We ran r²SCAN+rVV10 on SmBiS3 (Pnma) and found that its ΔEf is -1.44 eV per atom.
When the Tl3TaSe2S2(110) surface (P-42_1m) (against: GaAs) is calculated with band alignment (HSE06, as a correction to r²SCAN+rVV10) (remark: the crystal distorts in a learned potential), the HSE06 conduction band offset relative to GaAs for the most stable surface is 1.09 eV, the HSE06 hole injection barrier from GaAs at the lowest-energy surface is 0.45 eV and the barrier height min(Φe, Φh) from GaAs at the HSE06 level is 0.45 eV.
We ran r²SCAN on Ca3In2Ge3O12 garnet and found that its ρ is 5.04 g cm⁻³, its energy relative to competing phases is -52 meV atom⁻¹ and its cohesive energy per atom is 5.25 eV per atom.
We ran r²SCAN on the Pt2PdSi(130) surface (Cmcm) and found that its surface energy γ is 1.52 J m-2.
We ran r²SCAN on the ZnAl2S4(100) surface (I-4) and found that its valence band maximum below the vacuum level is 6.58 eV.
When Ta2Ni7 (C2/m) is calculated with r²SCAN, the magnetic moment is 0.00 μB/atom.
When an Ag_i center in moganite (SiO2) is calculated with the study of a defect (r²SCAN, against HSE06's band edges), the mid-gap defect formation energy in the most favourable chemical-potential limit is 2.60 eV and the interstitial formation energy at mid-gap (elemental reference) is 2.60 eV.
We ran r²SCAN on the Sc3Ir2Ge3(010) surface (Cmcm) and found that its E_vac − EF is 3.55 eV.
We ran r²SCAN on the HfNb2C2(103) surface (Immm) and found that its r²SCAN adsorption energy of O is -3.076 eV.
When Cu4TiSe4 (I-42m) is calculated with r²SCAN+rVV10, the magnetic moment is 0.00 μB/atom.
We ran HSE06 on MgInGaO4 (Imma) and found that its average volume per atom is 11.3 Å³ per atom.
We ran HSE06 on BaGa2GeSe6 (P1) and found that its calculated min. direct gap is 2.88 eV. In the lab, BaGa2GeSe6 (R3) shows a band gap of 2.38 eV.
We ran HSE06 on Ga2GeO5 (Pnnm) and found that its calculated band-gap energy is 4.48 eV.
When Ag24RuP7Te32 (Cm) is calculated with r²SCAN+rVV10, the ρ is 6.23 g cm⁻³, the energy relative to competing phases is 129 meV atom⁻¹, the cohesive energy per atom is 2.89 eV per atom and the density of states at the Fermi energy is 0.00 per eV per atom.
When SrRu4Sb12 (Im-3) is calculated with r²SCAN, the average formation energy E_f for a vacancy set is 1.98 eV.
When a V_Se[0] center in TlAgCd2Se4 (Cm) is calculated with r²SCAN, the change in net magnetic moment per vacancy is 0.00 μ_B.
When NpNbO4 (C2/c) is calculated with r²SCAN, the K0 is 127 GPa.
We ran the study of adsorption in BEEF-vdW (on RPBE's structures) on the face-centered cubic Pd(111) surface and found that its BEEF-vdW ensemble spread of the H* binding energy is 0.10 eV, its BEEF-vdW ensemble spread of the S* binding energy is 0.23 eV and its σ_BEEF-vdW(ΔE_ads(H) − ΔE_ads(S)) is 0.15 eV.
We ran r²SCAN on Be2SnSiP4 (I-4) and found that its modulus of rigidity (G) is 63 GPa and its Young's modulus (Y) is 154 GPa.
We ran HSE06 on NaInS2 (R-3m) and found that its calculated band-gap energy is 2.81 eV. Experimentally, it has a band gap of 2.3 eV.
We ran r²SCAN on the PrNiGe2(111) surface (Cmcm) (without spin polarization) and found that its E_vac − EF is 4.00 eV.
When the (110) surface of LiNiMnO4 (Imma) is calculated with r²SCAN (remark: may be polar), the surface energy γ is 1.26 J m-2.
When Cu2HgGeSe2S2 (C2) is calculated with HSE06, the calculated min. direct gap is 0.82 eV, the calculated band gap with SOC is 0.80 eV, the ρ is 5.94 g cm⁻³ and the energy relative to competing phases is 10 meV atom⁻¹.
We ran RPBE on ScHf5N6 (C2/m) and found that its hydrogen adsorption energy calculated with the RPBE functional is -0.43 eV.
When beta-MnO2 (P4_2/mnm) is calculated with r²SCAN, the ΔEf is -2.01 eV per atom. Experiment gives it a formation enthalpy of -520.03 kJ/mol (pyrolusite, β).
When monoclinic In2Ge2O7 is calculated with evGW0, the calculated band-gap energy is 4.80 eV. Experimentally, it has a band gap of 4.43 eV.
We ran r²SCAN on NdRe2Si2B (P4/mmm) and found that its average volume per atom is 15.8 Å³ per atom.
We ran r²SCAN+rVV10 on Ag2PS3 (P2_1/c) and found that its ΔEf is -0.26 eV per atom.
We ran HSE06 on alpha-NbO2 (I4_1/a) and found that its calculated band-gap energy is 1.51 eV. In experiments on it, the band gap is 0.88 eV.
We ran r²SCAN on the TiGeSb(113) surface (P4/nmm) and found that its E_vac − EF is 4.59 eV.
We ran r²SCAN on jagüéite (Cu2Pd3Se4) and found that its magnetic moment is 0.00 μB/atom.
We ran r²SCAN on baghdadite (Ca3ZrSi2O9) and found that its K0 is 114 GPa.